Formula, Symmetry, System, measured, Functional, Remark, Result
trigonal GaAlP2 (gallium aluminum phosphide), No. 156, "neutral Ga-site vacancy, 36-atom simulation cell", -, PBE+D3, -, net spin magnetisation per cell 1.072 Bohr magnetons; maximum atom-resolved spin moment 0.145 Bohr magnetons
NiAs-type SnCu, -, "(10-10) face, 14.1 Å thick", -, DFT-PBE, doubtful: it includes the strain energy of another functional's geometry, surface energy σ 1.0 J/m2
rhombohedral Li2ZrMoO6 (lithium zirconium molybdenum oxide), No. 148, -, -, HSE06@PBE, -, "calculated direct gap E_g,dir 4.257 eV"
cubic K2TaNbO6 (potassium tantalum niobium oxide), No. 225, "neutral Ta-site vacancy, 40-atom simulation cell", -, DFT-PBE, "doubtful: the moment doesn't fit the electron count, so bands are partly filled on this k-mesh", net spin magnetisation per cell 4.699 Bohr magnetons; maximum atom-resolved spin moment 0.533 Bohr magnetons
tetragonal Ba2FeTaO6 (barium iron tantalate), No. 123, -, -, DFT-PBE, not the ground state, unit-cell edge length a 4.026 Å; c-axis length 8.488 Å
InTe, Fm-3m, "(110) surface, 13.1 Å film", -, DFT-PBEsol, doubtful, surface energy σ 0.4 J/m2
cubic SnPb3Te4 (tin lead telluride), No. 221, -, -, SevenNet-l3i5 (machine-learned potential), -, θ_D from elastic constants 173.2 K
hexagonal Co3Si (cobalt silicide), No. 194, -, -, DFT (LDA), -, density of electronic states g(E) within roughly 0.4 eV on either side of the Fermi level 1.348 states/eV per atom
Pb3SSe2, P-3m1, "(11-20) surface, 8.7 Å film", -, DFT-PBEsol, -, electron affinity 3.5 eV
monoclinic Mo3Se5Te, No. 8, "freestanding sheet, number of layers: 1", -, rev-vdW-DF2, -, formation energy per atom -0.5 eV atom⁻¹
orthorhombic NbWSi4 (niobium tungsten silicide), No. 65, "neutral Nb antisite on the W site, 36-atom simulation cell, with respect to the elemental phases", -, MACE-MPA-0 (machine-learned potential), -, E_f -0.4 eV
monoclinic zirconium(IV) oxide, -, "Nb on the Zr site, x_Nb = 25%", -, DFT (r2SCAN), -, net spin magnetisation per cell 1 Bohr magnetons; maximum atom-resolved spin moment 0.715 Bohr magnetons
hexagonal HfZr intermetallic, No. 187, "Ta on the Hf site, substitution level 1/18", -, PET-MAD-S 1.6 (machine-learned potential), -, energy of substitution 0.6 eV
AlCl3, C2/m, under +2.4% of biaxial strain in the (001) plane, "AlCl3 (C2/m): a = 5.914, b = 10.234, c = 6.148 Å (diffraction structure refinement, on the paper's own axes)", PBE+D3(BJ), -, unit-cell edge length a 6.084 Å; b-axis lattice constant 10.53 Å; c-axis length 6.173 Å
trigonal CdHgSe2 (cadmium mercury selenide), No. 156, -, -, PET-OMAD-S (machine-learned potential), -, volume 28 Å3/atom
monoclinic Ba2ZnCdO2Se2, No. 6, -, -, MACE-MPA-0 (machine-learned potential), -, volume 24 Å3/atom
1T-titanium(IV) selenide, -, -, -, DFT (LDA), doubtful: it includes the strain energy of another functional's geometry, formation energy per atom -1.1 eV atom⁻¹
ZnI2 (zinc(II) iodide), -, "S on the I site in a sheet, substitution level 1/24", -, hybrid DFT (HSE06), -, electron affinity 5.3 eV
rhombohedral In2SeS, No. 160, -, -, PBE+D3(BJ), -, electron effective mass 0.11 m_0
In2GaAs2Sb, Imm2, "(100) surface, 8.6 Å film", -, revTPSS, -, ionisation energy 4.9 eV
trigonal TiCrAlC (titanium chromium aluminum carbide), No. 164, "(10-10) face, 5.1 Å thick", -, DFT-PBEsol, doubtful: it includes the strain energy of another functional's geometry, surface energy σ 2.8 J/m2
monoclinic Te2GeO6, No. 14, -, -, SevenNet-0 (machine-learned potential), -, formation energy per atom -1.3 eV atom⁻¹
NbSiAs, P4/nmm, "(100) surface, 8.8 Å film", -, DFT (r2SCAN), -, work function 4.5 eV
Al3P2As, Imm2, "(100) surface, 3.9 Å film", -, revPBE+D3(BJ), doubtful: it includes the strain energy of another functional's geometry, surface energy σ 1.1 J/m2
monoclinic ZnSnO3 (zinc tin trioxide), No. 12, "(001) face, 7.5 Å thick", -, DFT-PBE, -, ionisation energy 7.5 eV
Co (cobalt metal), -, "(001)-oriented film, t ≈ 14 Å, outermost Co atoms replaced with Ni", -, DFT-PBE, -, work function 4.8 eV
Ga3PAs2, Imm2, "(100) surface, 4.0 Å film", -, DFT-PBE, -, ionisation energy 5.3 eV
tetragonal GaAl4P5 (gallium aluminum phosphide), No. 119, "(100) face, 5.8 Å thick", -, revPBE+D3(BJ), -, ionisation energy 5.5 eV
Zn2SSe, R3m, "neutral Se vacancy (site 2 of 2), 32-atom cell", -, DFT (r2SCAN), -, average outward relaxation of the first-neighbor shell around the defect -0.274 Å; maximum host-atom displacement 0.626 Å
L12 Pt3Zn, No. 221, "neutral Pt-site vacancy, 32-atom simulation cell", -, DFT-PBEsol, -, average outward relaxation of the first-neighbor shell around the defect -0.053 Å; maximum host-atom displacement 0.080 Å
monoclinic InGa3AsPSb2, No. 8, "(010) face, 10.5 Å thick", -, DFT (r2SCAN), -, ionisation energy 5.0 eV
FeB-type YPt, -, "(010) face, 9.0 Å thick", -, DFT (r2SCAN), -, work function 3.5 eV